Simulation summary

## ZnRhV [P4/nmm]
r²SCAN results
a-axis length: 2.973 angstrom
lattice constant c: 9.086 angstrom
ρ: 9.068 g/cc
mean nearest-neighbor separation: 2.564 angstrom
average distance d_avg from Zn to the 14 nearest atoms: 2.779 angstrom

## Fe3Mn [Pm-3m]
r²SCAN results
a-axis length: 3.713 angstrom
ρ: 7.217 g/cc
mean nearest-neighbor separation: 2.625 angstrom

## cubic perovskite rubidium tantalate
r²SCAN results
a-axis length: 4.033 angstrom
ρ: 7.961 g/cc
mean nearest-neighbor separation: 2.183 angstrom
measured: a = 4.041 Å (300 K, synchrotron powder XRD)

## ZnAgCaSi2 [I-4m2]
r²SCAN results
a-axis length: 4.190 angstrom
lattice constant c: 10.48 angstrom
ρ: 4.865 g/cc
mean nearest-neighbor separation: 2.583 angstrom

## In7P6As [R3m]
r²SCAN results
a-axis length: 4.197 angstrom
lattice constant c: 71.97 angstrom
ρ: 4.831 g/cc
mean nearest-neighbor separation: 2.562 angstrom

## HgTeSe2 [C2/m]
HSE06+D3 results
a-axis length: 7.994 angstrom
b: 3.962 angstrom
lattice constant c: 7.423 angstrom
ρ: 7.242 g/cc
mean nearest-neighbor separation: 2.584 angstrom
average distance d_avg from Se to the 3 nearest atoms: 2.701 angstrom

## WC-type VN [P-6m2]
r²SCAN results
a-axis length: 2.732 angstrom
lattice constant c: 2.638 angstrom
ρ: 6.326 g/cc
mean nearest-neighbor separation: 2.056 angstrom
average distance d_avg from V to the 6 nearest atoms: 2.056 angstrom
measured: VN (B1 rock-salt, Fm-3m): density = 6.04 g/cm³ (directly measured, not X-ray)

## Sc4CSe3 [Cmmm]
r²SCAN results
a-axis length: 7.583 angstrom
b: 10.62 angstrom
lattice constant c: 3.666 angstrom
ρ: 4.822 g/cc
mean nearest-neighbor separation: 2.493 angstrom

## YScIn2N4 [C2/m], -1.2% biaxial strain in the (001) plane
r²SCAN results
a-axis length: 10.64 angstrom
b: 3.296 angstrom
lattice constant c: 5.845 angstrom
ρ: 6.894 g/cc
mean nearest-neighbor separation: 2.284 angstrom
shortest In nearest-neighbour distance: 2.280 angstrom

## ZrTeS4 [C2/m]
HSE06+D3 results
a-axis length: 13.60 angstrom
b: 3.705 angstrom
lattice constant c: 6.529 angstrom
ρ: 3.979 g/cc
mean nearest-neighbor separation: 2.576 angstrom
lattice angle β of the conventional cell: 118.3 degrees

## Ge2S3Se [Cm]
rVV10 results
a-axis length: 10.79 angstrom
b: 6.021 angstrom
lattice constant c: 5.882 angstrom
ρ: 3.299 g/cc
mean nearest-neighbor separation: 2.296 angstrom
lattice angle β of the conventional cell: 122.4 degrees

## HfBi2CaO6 [R3]
HSE results
a-axis length: 5.928 angstrom
lattice constant c: 15.06 angstrom
ρ: 7.964 g/cc
mean nearest-neighbor separation: 2.137 angstrom
shortest Bi nearest-neighbour distance: 2.176 angstrom
longest Bi bond length in the first coordination shell: 2.727 angstrom

## SnCdPAs [I2_12_12_1]
r²SCAN results
a-axis length: 6.000 angstrom
b: 6.062 angstrom
lattice constant c: 11.83 angstrom
ρ: 5.204 g/cc
mean nearest-neighbor separation: 2.568 angstrom

## GaInB2N4 [I-42m]
r²SCAN results
a-axis length: 4.088 angstrom
lattice constant c: 8.834 angstrom
ρ: 5.899 g/cc
mean nearest-neighbor separation: 1.750 angstrom
shortest B nearest-neighbour distance: 1.666 angstrom
longest B bond length in the first coordination shell: 1.666 angstrom

## iodine monochloride [Cmcm]
HSE06+D3 results
a-axis length: 7.295 angstrom
b: 5.146 angstrom
lattice constant c: 8.261 angstrom
ρ: 3.478 g/cc
mean nearest-neighbor separation: 2.543 angstrom
measured: ICl (P21/c): density = 3.86 g/cm³ (293 K, approximate)

## MnRh2Al3 [P4/mmm]
r²SCAN results
a-axis length: 2.926 angstrom
lattice constant c: 9.371 angstrom
ρ: 7.074 g/cc
mean nearest-neighbor separation: 2.582 angstrom
average distance d_avg from Mn to the 8 nearest atoms: 2.632 angstrom

## GeSi4 [I-4m2], P = 1.5 GPa
HSE results
a-axis length: 3.860 angstrom
lattice constant c: 27.23 angstrom
ρ: 3.028 g/cc
mean nearest-neighbor separation: 2.355 angstrom
shortest Si nearest-neighbour distance: 2.348 angstrom
longest Si bond length in the first coordination shell: 2.381 angstrom

## HfZrGe2O8 [I-4m2]
r²SCAN results
a-axis length: 6.692 angstrom
lattice constant c: 6.267 angstrom
ρ: 6.426 g/cc
mean nearest-neighbor separation: 1.806 angstrom
shortest Zr nearest-neighbour distance: 2.126 angstrom
longest Zr bond length in the first coordination shell: 2.305 angstrom

## FrBrCl [C2/m], at 4 GPa
r²SCAN results
a-axis length: 20.90 angstrom
b: 4.540 angstrom
lattice constant c: 4.539 angstrom
ρ: 5.346 g/cc
mean nearest-neighbor separation: 2.830 angstrom
shortest Cl nearest-neighbour distance: 2.759 angstrom

## scheelite-type ScVO4 [I41/a], +1.5% biaxial strain in the (001) plane
r²SCAN results
a-axis length: 4.924 angstrom
lattice constant c: 10.47 angstrom
ρ: 4.181 g/cc
mean nearest-neighbor separation: 1.816 angstrom
shortest V nearest-neighbour distance: 1.732 angstrom
longest V bond length in the first coordination shell: 1.732 angstrom
measured: unstrained ScVO4 (I41/amd): density = 3600 kg/m³

## Sn4Ni3 [C2/m], P = 5 GPa
r²SCAN results
a-axis length: 12.01 angstrom
b: 4.004 angstrom
lattice constant c: 5.142 angstrom
ρ: 9.067 g/cc
mean nearest-neighbor separation: 2.552 angstrom
shortest Ni nearest-neighbour distance: 2.502 angstrom
measured: Sn4Ni3 (C2/m): a = 12.214, b = 4.06, c = 5.219 Å (diffraction, on the paper's own axes); Sn4Ni3 (C2/m) at ambient pressure: density = 8.65 g/cm³ (298 K)

## MoW2Nb3 [P2/m], uniaxial strain ε = +0.75% along [001]
r²SCAN results
a-axis length: 2.787 angstrom
b: 4.549 angstrom
lattice constant c: 7.953 angstrom
ρ: 12.23 g/cc
mean nearest-neighbor separation: 2.733 angstrom
shortest W nearest-neighbour distance: 2.692 angstrom

## La4N2S3 [C2/c], uniaxial strain ε = +3% along [010]
r²SCAN results
a-axis length: 12.93 angstrom
b: 10.43 angstrom
lattice constant c: 6.410 angstrom
ρ: 5.221 g/cc
mean nearest-neighbor separation: 2.547 angstrom
shortest N nearest-neighbour distance: 2.339 angstrom

## wurtzite MgSe [P63mc], +3.6% biaxial strain in the (11-20) plane
r²SCAN results
a-axis length: 4.299 angstrom
lattice constant c: 7.050 angstrom
ρ: 3.147 g/cc
mean nearest-neighbor separation: 2.593 angstrom
shortest Se nearest-neighbour distance: 2.593 angstrom
longest Se bond length in the first coordination shell: 2.628 angstrom
measured: unstrained MgSe (hexagonal, P63mc): a = 4.145, c = 6.723 Å; unstrained MgSe (rock salt, Fm-3m): density = 4.21 g/cm³

## Al2Au2SSe3 [C2]
r²SCAN results
a-axis length: 11.94 angstrom
b: 6.036 angstrom
lattice constant c: 6.054 angstrom
ρ: 6.293 g/cc
mean nearest-neighbor separation: 2.376 angstrom
lattice angle β of the conventional cell: 119.9 degrees

## SnSi3Ge4 [P3m1], P = 0.5 GPa
r²SCAN results
a-axis length: 4.004 angstrom
lattice constant c: 13.22 angstrom
ρ: 4.465 g/cc
mean nearest-neighbor separation: 2.435 angstrom
shortest Si nearest-neighbour distance: 2.405 angstrom
longest Si bond length in the first coordination shell: 2.598 angstrom

## GaZn2Nb [P4/mmm]
r²SCAN results
a-axis length: 3.878 angstrom
lattice constant c: 3.982 angstrom
ρ: 8.136 g/cc
mean nearest-neighbor separation: 2.742 angstrom
shortest Ga nearest-neighbour distance: 2.742 angstrom
longest Ga bond length in the first coordination shell: 2.779 angstrom

## CoMn [Cmmm]
GGA-PBEsol results
remark: not the ground state; doubtful
a-axis length: 3.486 angstrom
b: 10.46 angstrom
lattice constant c: 3.429 angstrom
ρ: 9.071 g/cc
mean nearest-neighbor separation: 2.424 angstrom

## GaMnSi [I4/mmm]
r²SCAN results
a-axis length: 2.941 angstrom
lattice constant c: 18.32 angstrom
ρ: 6.403 g/cc
mean nearest-neighbor separation: 2.398 angstrom
shortest Si nearest-neighbour distance: 2.335 angstrom
longest Si bond length in the first coordination shell: 2.941 angstrom

## Sn2GeSi [Pmm2], P = 2 GPa
r²SCAN results
a-axis length: 4.194 angstrom
b: 4.250 angstrom
lattice constant c: 6.053 angstrom
ρ: 5.205 g/cc
mean nearest-neighbor separation: 2.530 angstrom
shortest Si nearest-neighbour distance: 2.461 angstrom

## Tl3NaBr4 [Cmmm], uniaxial strain ε = +3% along [010]
r²SCAN results
a-axis length: 9.281 angstrom
b: 13.44 angstrom
lattice constant c: 4.557 angstrom
ρ: 5.583 g/cc
mean nearest-neighbor separation: 3.205 angstrom
shortest Na nearest-neighbour distance: 3.114 angstrom

## YCaTeSe [R3m]
r²SCAN results
a-axis length: 4.235 angstrom
lattice constant c: 21.27 angstrom
ρ: 5.059 g/cc
mean nearest-neighbor separation: 2.969 angstrom